Simulation summary

## orthorhombic PSI3 (space group Pnma, #62)
r²SCAN+D4 results
calculated E_gap: 1.5 eV

## L21 ScNi2Al
r2SCAN meta-GGA results
shear modulus G: 67 GPa
tensile modulus: 174 GPa

## tetragonal Rb2KYBr6 (space group P4_2/m, #84)
r²SCAN+rVV10 results
enthalpy of formation: -2.1 eV per atom

## Cs2RbSrBr5 (space group P21)
r2SCAN meta-GGA results
atomic volume: 40 Å3/atom

## Na3BiMg2O6 (space group C2/m)
DD-r²SCANH with spin-orbit coupling results
calculated E_gap: 5.0 eV

## NaPb3 (space group Pm-3m)
r2SCAN meta-GGA results
atomic volume: 29 Å3/atom
measured: volume 29.13 Å³/atom (diffraction)

## hexagonal Ca2FePt3 (space group P6_3/mmc, #194)
r2SCAN meta-GGA results
site magnetic moment (max.): 3.27 Bohr magnetons
μ_0M_s: 0.36 T
abs(P(E_F)): 42 %
ferromagnetic stabilization energy relative to the lowest competing magnetic order: 12.3 meV per magnetic atom

## tetragonal CrF2 (space group I4/mcm, #140), transition: Néel
PBE force theorem results
θ_CW (magnetic force theorem): -748 K
width of the magnon spectrum from force-theorem calculations: 129 meV
spin-wave velocity (magnetic force theorem): 54.7 km/s

## Y5Si3Te12 (space group P2/m)
r²SCAN+rVV10 results
enthalpy of formation: -1.1 eV per atom

## K2CrSe2 (space group Ibam)
r²SCAN+rVV10 results
bulk modulus B: 25 GPa

## MnO(OH) (space group Fdd2)
r²SCAN+U results
atomic volume: 9 Å3/atom
measured: MnO(OH) (Pnma): volume 8.72 Å³/atom (diffraction)

## tetragonal ScPtSi (space group I4_1md, #109)
r2SCAN meta-GGA results
mass density: 8.22 g/cm³
energy of cohesion: 5.90 eV per atom
DOS(E_F): 0.557 per eV per atom

## tetragonal Sr2MnO3Cl (space group P4/nmm, #129)
HSE06 hybrid DFT results
bandgap calculated with the HSE06 hybrid functional: 0.71 eV

## monoclinic Ca2Fe7O11 (space group C2/m, #12)
r²SCAN+U results
current spin polarization along the optimal direction: 0.0 %
max. AM spin splitting: 0.00 eV
average altermagnetic spin splitting: 0.000 eV

## CaYMnH6 (space group F-43m)
DFT (PBE) results
magnetization M: 0.0 μB/atom

## Cs2GeCl6 (space group Fm-3m)
G0W0@r²SCAN results
calculated direct–fundamental quasiparticle gap difference (G₀W₀, electron–hole interaction neglected): 0.00 eV